Simulation summary

chalcopyrite CuGaSe2, Ru incorporated on the Ga sublattice, on 1 of 8 sublattice sites
functional: r2SCAN meta-GGA
lattice constant a: 5.614 Å
lattice constant c: 11.04 Å
mean distance from the doped site to its 4 nearest neighbours: 2.401 Å
change in volume per atom: -0.435 %

SnGe7Se8 [Pm, no. 6], neutral missing Se atom (site 5 of 8), 32 atoms per supercell
functional: r2SCANh
computed widest gap near the Fermi level: 0.918 eV
computed gap between filled and empty levels: 0.918 eV

Pb4GeTe5 [I4], (110) surface, 7.1 Å film
functional: HSEsol
computed band gap: 1.63 eV

MgZn2N2(10-11) [P-3m1, no. 164], thickness t = 10.2 Å
functional: GGA-PBEsol
electron affinity: 3.58 eV

CuPtF6 [P-31c, no. 163], neutral Pt self-interstitial, 48 atoms per supercell
functional: r2SCAN meta-GGA
largest shift of a host atom: 0.284 Å

Al4N3P [P3m1, no. 156], neutral P-on-Al antisite defect (site 4 of 4), supercell size: 32 atoms, reference: pure elements
functional: PET-OMat-S (machine-learned potential)
defect formation energy: 0.70 eV

Sr2MgZn(110) [Fm-3m, no. 225], thickness t = 11.2 Å
functional: r2SCAN meta-GGA
density of states within about 0.2 eV of the Fermi level: 0.885 states/eV per atom

Cs3RbRhO4 [Cm, no. 8]
functional: r2SCAN meta-GGA
remark: doubtful
hole mass (harmonic mean over directions): 2.941 m_e

TmAg2In [Fm-3m]
functional: GGA-PBEsol
volume: 20.5 Å³/atom
experiment: volume 20.24 Å³/atom (diffraction)

HfPdCu(110) [I4mm, no. 107], thickness t = 7.1 Å
functional: r2SCAN+SOC
remark: doubtful: it includes the strain energy of another functional's geometry
surface energy: 1.72 J/m2

ZrIr2Pt [P4/mmm, no. 123], neutral missing Pt atom, 32 atoms per supercell
functional: r2SCAN meta-GGA
density of states within about 0.4 eV of the Fermi level: 0.581 states/eV per atom

LuPtSn(10-10) [P-62m, no. 189], thickness t = 12.8 Å
functional: r2SCAN+SOC
remark: doubtful: it includes the strain energy of another functional's geometry
surface energy: 1.43 J/m2

Cs3Ag2Cl3Br2 [I4/mmm, no. 139]
functional: HISS
mean electron mass: 0.36 m_e

HfTaAg [P4/nmm, no. 129], Zr incorporated on the Ta sublattice, on 1 of 8 sublattice sites
functional: MACE-MPA-0 (machine-learned potential)
substitution energy: 0.26 eV

Sc4SnBiN2 [P-6m2, no. 187]
functional: GGA-PBEsol
remark: without LO-TO splitting
top optical phonon: 480 cm-1

BeCdSi2P4 [I-4, no. 82]
functional: DFT-LDA
hole mass (harmonic mean over directions): 0.302 m_e